Ba2PtSe [P4/mmm] was studied in r2SCAN+rVV10, where its volume equals 34.1 Å³ per atom. Within r²SCAN, ordered Na₂AgAs₀.₅P₀.₅ [Amm2] is found to have a volume of 22.1 Å³ per atom. As8 Te3 [R-3m] was studied in r2SCAN+rVV10, where its volume equals 24.4 Å³ per atom. Within r2SCAN+rVV10, C₇H₄Cl₄FGaO [P2₁/m] is found to have a volume of 15.5 Å³ per atom. In experiments on it, the volume is 16.12 Å³/atom (123 K, diffraction). Within r2SCAN+rVV10, Cs2 La1 Np1 S4 [P-3m1] is found to have a volume of 31.3 Å³ per atom. Within r2SCAN+rVV10, Ba1 Ce1 Cu1 S3 [Cmcm] is found to have a volume of 24.3 Å³ per atom. Pt1 S2 [P6₃mc] was studied in r2SCAN+rVV10, where its volume equals 19.3 Å³ per atom. As measured, Pt1 S2 (P-3m1) has a volume of 18.26 Å³/atom (diffraction). Mg1 Ni6 Zr5 [Immm] was studied in r²SCAN, where its volume equals 16.2 Å³ per atom. Within r2SCAN+rVV10, Hf3 Te4 [P6₃/m] is found to have a volume of 28.8 Å³ per atom. Within r²SCAN, Na3Sc2ZrO6 [C2/m] is found to have a volume of 11.9 Å³ per atom. Within r²SCAN, Co1 Pd8 [I4/mmm] is found to have a volume of 14.6 Å³ per atom. Ca2NiRuSi2 [P-4m2] was studied in r²SCAN, where its volume equals 19.0 Å³ per atom. Within r2SCAN+rVV10, C₁₄H₁₄O₂S [Pc] is found to have a volume of 9.1 Å³ per atom. ordered Rb₀.₅Na₀.₅CaI₃ [R3] was studied in r2SCAN+rVV10, where its volume equals 41.8 Å³ per atom. Within r2SCAN+U+rVV10, Cl6 Li1 Mn1 Tl2 [P-3m1] is found to have a volume of 23.8 Å³ per atom. Y2IrPt3Al4 [P-4m2] was studied in r²SCAN, where its volume equals 18.1 Å³ per atom. Within r²SCAN, Ga2 Rh1 Y8 [C2/m] is found to have a volume of 26.9 Å³ per atom. Ag2 Se4 Sn3 [C2/m] was studied in r2SCAN+rVV10, where its volume equals 24.7 Å³ per atom. As1 Sr3 [R-3m] was studied in r2SCAN+rVV10, where its volume equals 47.7 Å³ per atom. Within r2SCAN+rVV10, Au1 Mn1 Te4 [P2/m] is found to have a volume of 27.7 Å³ per atom. Fr2 Mn1 O4 Rb1 [Imm2] was studied in r2SCAN+U, where its volume equals 23.9 Å³ per atom. Ca2 Cu1 N1 Ni1 [P4/mmm] was studied in r²SCAN, where its volume equals 17.4 Å³ per atom. Within r²SCAN, Ac1 In1 O3 [Pnma] is found to have a volume of 14.7 Å³ per atom. Hg1 K2 Na2 Sb2 [R-3m] was studied in r2SCAN+rVV10, where its volume equals 39.0 Å³ per atom. Within r2SCAN+U+rVV10, ordered Hf₀.₅Ti₀.₅Cl₃ [P-31c] is found to have a volume of 25.0 Å³ per atom. Within r2SCAN+rVV10, Mn1 Se1 Te1 [P3m1] is found to have a volume of 23.4 Å³ per atom. Within r²SCAN, FeAl5 [Pmma] is found to have a volume of 15.1 Å³ per atom. Within r2SCAN+U, Ba1 Co1 O6 W1 [C2] is found to have a volume of 14.3 Å³ per atom. Within r²SCAN, Ag2HfF7 [C2/c] is found to have a volume of 11.9 Å³ per atom. Ba3 O9 Ti2 Y1 [P-3m1] was studied in r²SCAN, where its volume equals 14.2 Å³ per atom. Within r2SCAN+rVV10, Sr2YbI6 [P-31m] is found to have a volume of 43.5 Å³ per atom. Within r²SCAN, Co1 Cu1 Pd1 S4 [Imma] is found to have a volume of 16.3 Å³ per atom.